Experiment gives V2CoO6 (P-1) a = 4.807 Å (powder XRD, on the paper's own axes). According to PBE+U, gamma-V2CoO6 (P-1, #2) has a lattice constant a of 4.869 Å, a lattice constant b of 7.297 Å and a lattice constant c of 9.004 Å. According to DFT (PBE), ZnHg2Te3 (Imm2, #44) (-1.5% uniaxial strain parallel to [100]) has a lattice constant a of 4.517 Å, a lattice constant b of 13.75 Å, a lattice constant c of 6.571 Å, a density of 6.911 g/cm³, a mean distance to the nearest neighbour of 2.744 Å and a shortest distance from Te to its first shell of neighbours of 2.677 Å. Experimentally, AuScGe (P63mc) at ambient pressure has a = 4.308, c = 6.846 Å (diffraction). According to r2SCAN meta-GGA, AuScGe (P63mc, #186) (under an applied pressure of 10 GPa) has a lattice constant a of 4.243 Å, a lattice constant c of 6.658 Å, a density of 10.06 g/cm³, a mean distance to the nearest neighbour of 2.618 Å, a shortest distance from Au to its first shell of neighbours of 2.533 Å and a longest distance from Au to its first shell of neighbours of 2.790 Å. At the DFT (PBE) level, WNbSi4 (C2/m, #12) (+1.5% uniaxial strain parallel to [010]) shows a lattice constant a of 8.649 Å, a lattice constant b of 3.303 Å, a lattice constant c of 6.479 Å, a density of 7.524 g/cm³, a mean distance to the nearest neighbour of 2.660 Å and a shortest distance from W to its first shell of neighbours of 2.655 Å.